Q: What does GGA-PBEsol give for a neutral Ag vacancy (13-fold site) in MgLa3Ag4 (space group P4/mmm) (32-atom cell, from the pure elements) (remark: doubtful: the cell's symmetry or starting geometry may have kept it from a lower structure)?
A: The formation energy is 0.94 eV.

Q: What does GGA-PBEsol give for L10 CoNi?
A: The density of states within about 0.4 eV of the Fermi level is 1.168 states/eV per atom, the spin polarisation near the Fermi level is -69.79 % and the largest spin moment on one atom is 1.680 μB.
In experiments on CoNi (alloy, Fm-3m), the ordered moment is 1.8 μB (for Co, neutron diffuse scattering).

Q: What does DFT-LDA give for phosphorus at the sulfur position (P_S) in Ga₄Se₃S (space group C2/m) (1 in 4)?
A: The calculated widest gap near the Fermi level is 0.509 eV and the calculated gap between filled and empty levels is 0.000 eV.

Task: estimate the GGA-PBEsol result for TiMo₅PtAl (space group Pmm2).
Answer: density of states within about 0.4 eV of the Fermi level 0.956 states/eV per atom, shear modulus (Hill average) 103.6 GPa, Young's modulus (Hill average) 272.0 GPa, Poisson's ratio (Hill average) 0.313, longitudinal speed of sound in a polycrystal 6.080 km/s and transverse speed of sound in a polycrystal 3.173 km/s

Q: What does GGA-PBEsol give for neutral nickel on the cobalt site (Ni_Co) (next to 7 Co and 5 Ni) in Co₄Ni₃ (space group P6₃/m) (28-atom cell)?
A: The density of states within about 0.4 eV of the Fermi level is 1.059 states/eV per atom, the spin polarisation near the Fermi level is -64.25 %, the net spin moment of the cell is 33.02 μB and the largest spin moment on one atom is 1.692 μB.

Q: What does HSEsol give for the (001) surface of CrCu8 (space group I4/mmm) (7.3 Å film)?
A: The net magnetic moment is 0.52 μB per atom.

Task: estimate the HSE result for the (110) face of CaY₂Cu (space group P4/mmm) (12.4 Å film).
Answer: calculated band gap 0.00 eV

Q: What does r²SCAN give for the (112̄0) face of Al₄P₂AsSb (space group P3m1) (8.0 Å film)?
A: The surface energy is 0.67 J/m².

Q: What does rigid-ion Morse (force field) give for BaMgO₂ (space group Pnma)?
A: The shear modulus (Hill average) is 36.68 GPa, the Young's modulus (Hill average) is 95.41 GPa, the Poisson's ratio (Hill average) is 0.300, the longitudinal speed of sound in a polycrystal is 5.024 km/s, the transverse speed of sound in a polycrystal is 2.683 km/s and the elastic Debye temperature is 355.8 K.

Task: estimate the r²SCAN result for TaSi (space group Pnma).
Answer: density of states within about 0.4 eV of the Fermi level 0.475 states/eV per atom

Task: estimate the r²SCAN result for neutral hafnium on the scandium site (Hf_Sc) in ScHfN₂ (space group R3̄m) (28-atom cell) (remark: doubtful).
Answer: density of states within about 0.4 eV of the Fermi level 0.214 states/eV per atom

Task: estimate the HISS result for the (100) face of BaZnTiSe₄ (space group P4/nbm) (4.1 Å film).
Answer: calculated band gap 3.22 eV

Task: estimate the PET-OMat-S (machine-learned potential) result for chromium at the platinum position (Cr_Pt) in platinum pernitride (space group Pa3̄) (1 in 8).
Answer: substitution energy -1.11 eV

Q: What does GGA-PBEsol give for the (010) face of Fe₅NiAl₆ (space group Cmmm) (18.1 Å film)?
A: The mean distance to the nearest neighbour is 2.439 Å, the distance between the film's outermost nuclei is 16.54 Å and the shortest distance between two atoms is 2.401 Å.

Task: estimate the vdW-DF3-opt2 result for AgRh₅Se₈ (space group F4̄3m) (remark: doubtful: it includes the strain energy of another functional's geometry).
Answer: formation energy -0.34 eV per atom

Task: estimate the r2SCAN+rVV10 result for titanium at the molybdenum position (Ti_Mo) in NbMoAlC (space group P6₃mc) (1 in 8).
Answer: substitution energy -1.63 eV

Task: estimate the DFT-LDA result for MnBe₅Te₆ (space group Cm) (remark: doubtful: it includes the strain energy of another functional's geometry).
Answer: energy of mixing from BeTe and MnTe in the F-43m structure 7.897 meV/atom

Q: What does HSE give for SrY₂Te₄ (space group Cmcm)?
A: The lattice constant a is 4.407 Å, the lattice constant b is 14.43 Å, the lattice constant c is 15.16 Å, the density is 5.343 g/cm³, the mean distance to the nearest neighbour is 3.068 Å and the shortest distance between two atoms is 2.997 Å.

Q: What does GGA-PBEsol give for the (001) face of MoNiP (space group Pnma) (10.4 Å film)?
A: The work function is 4.13 eV.

Task: estimate the GGA-PBEsol result for V₃Cr₃W₂ (space group R3̄m).
Answer: volume 13.1 Å³ per atom

Task: estimate the PBEsol+SOC result for MnHfF₆ (space group Fm3̄m).
Answer: largest spin moment on one atom 4.580 μB and largest orbital moment on one atom, in size 0.004 μB

Task: estimate the HISS result for a nanosheet of SnGeTe₃ (space group P3̄1m) (2 layers).
Answer: work function 5.20 eV

Task: estimate the GGA-PBEsol result for a neutral oxygen-site vacancy (V_O) (site 2 of 4) in europium phosphate (space group P2₁/c) (24-atom cell).
Answer: mean outward shift of the defect site's first shell of neighbours 0.053 Å and largest shift of a host atom 0.312 Å

Task: estimate the r2SCAN+D3(BJ)-ATM result for Ga3Al5N7P (space group P3m1).
Answer: calculated gap between filled and empty levels 0.000 eV

Task: estimate the r²SCAN result for the (110) face of CrMnRuAs (space group F4̄3m) (8.3 Å film).
Answer: work function 4.13 eV

Q: What does vdW-DF3-opt2 give for Y₃AlN (space group Cmcm)?
A: The density of states within about 0.4 eV of the Fermi level is 0.752 states/eV per atom.

Task: estimate the DFT-LDA result for the (110) face of IrCoGa₂ (space group P4/mmm) (8.3 Å film) (remark: doubtful: it includes the strain energy of another functional's geometry).
Answer: surface energy 1.95 J/m²

Task: estimate the EAM (force field) result for Au₃AgCu₂ (space group P4/mmm).
Answer: volume 15.2 Å³ per atom

Q: What does SOGGA11 give for boron at the selenium position (B_Se) in rock salt scandium monoselenide (1 in 16)?
A: The density of states within about 0.4 eV of the Fermi level is 0.590 states/eV per atom.

Q: What does PET-OMAD-S (machine-learned potential) give for a neutral gold-site vacancy (V_Au) in Ca₂PdAu (space group P4/mmm) (32-atom cell, from the pure elements)?
A: The formation energy is 1.30 eV.

Q: What does MS1 give for Ta2Mo2Si2BC5 (space group Cm) (close pair)?
A: The density of states within about 0.4 eV of the Fermi level is 0.456 states/eV per atom.

Q: What does PBEsol+SOC give for Ag substituting for Hg in HgGeF6 (space group R-3) (1 in 4)?
A: The net spin moment of the cell is 0.985 μB, the largest spin moment on one atom is 0.579 μB and the largest orbital moment on one atom, in size is 0.161 μB.